DFT results

AM05 run on AlBN₂ [P3m1], -2.4% biaxial strain in the (10-10) plane finished: V/N = 8.0 A^3/atom
SCC-DFTB (tight binding) run on diamond cubic Si, at 6 GPa finished: V/N = 19.2 A^3/atom; vs experimental value: Si (Fd-3m) at ambient pressure: volume = 20.02 Å³/atom (298 K, diffraction)
DFT-LDA run on delafossite CuGaO₂, at 10 GPa finished: V/N = 10.3 A^3/atom; vs experimental value: CuGaO2 (R-3m) at ambient pressure: volume = 11.32 Å³/atom (diffraction)
DFT (PBEsol) run on AlBP₂ [P3m1] finished: V/N = 15.8 A^3/atom
WC run on hcp Cd [P63/mmc] finished: V/N = 21.1 A^3/atom; vs experimental value: volume = 21.59 Å³/atom (diffraction)
rSCAN run on rhombohedral GeTe, -1% biaxial strain in the (0001) plane finished: V/N = 27.9 A^3/atom; vs experimental value: unstrained GeTe (Fm-3m): volume = 27.16 Å³/atom (diffraction)
DFT (PBE) run on MgGeN₂ [R3m], +1.2% biaxial strain in the (0001) plane finished: V/N = 12.7 A^3/atom
DFT (PBEsol) run on LiNi2Si [Fm-3m] finished: V/N = 10.3 A^3/atom
DFT (PBEsol) run on AlIn [P4/mmm] finished: V/N = 21.2 A^3/atom
PET-OMAD-S (machine-learned potential) run on C15 CaIr₂ finished: V/N = 17.5 A^3/atom
DFT (PBEsol) run on BaClI [P4/nmm] finished: V/N = 34.0 A^3/atom
DFT (PBEsol) run on SrMg₂Sb₂ [P-3m1] finished: V/N = 29.7 A^3/atom; vs experimental value: volume = 29.96 Å³/atom (diffraction)
PET-OMAD-S (machine-learned potential) run on half-Heusler ZrCoBi finished: V/N = 19.3 A^3/atom
DFT (PBEsol) run on SnGeO₄ [Cmmm] finished: V/N = 10.8 A^3/atom
vdW-DF run on AlB3N4 [P-43m] finished: V/N = 7.2 A^3/atom
DFT (PBE) run on rock-salt TiC [Fm-3m] finished: V/N = 10.2 A^3/atom; vs experimental value: volume = 10.13 Å³/atom (diffraction)
DFT (PBE) run on Ru₃Pt [P-6m2] finished: V/N = 14.3 A^3/atom
SevenNet-l3i5 (machine-learned potential) run on Cs2TeI6 [Fm-3m], +1.6% biaxial strain in the (001) plane finished: V/N = 50.0 A^3/atom
PBE+D4 run on Ga₂AlPSb₂ [I-4m2] finished: V/N = 25.9 A^3/atom
PET-OMAD-S+D3(BJ) (machine-learned potential) run on KSnAs [P6₃mc] finished: V/N = 29.0 A^3/atom; vs experimental value: volume = 31.13 Å³/atom (diffraction)
r2SCAN meta-GGA run on IrO₂ [P4₂/mnm], at 4.5 GPa finished: V/N = 10.5 A^3/atom; vs experimental value: IrO2 (P42/mnm) at ambient pressure: volume = 10.68 Å³/atom (diffraction)
Stillinger-Weber (force field) run on zinc-blende CdS [F-43m], +3% biaxial strain in the (001) plane finished: V/N = 25.8 A^3/atom; vs experimental value: unstrained CdS (F-43m): volume = 24.81 Å³/atom (diffraction)
DFT (PBEsol) run on CuAu-ordered InGaSb₂ finished: V/N = 31.6 A^3/atom
SevenNet-l3i5 (machine-learned potential) run on WSi [Pm-3m] finished: V/N = 14.3 A^3/atom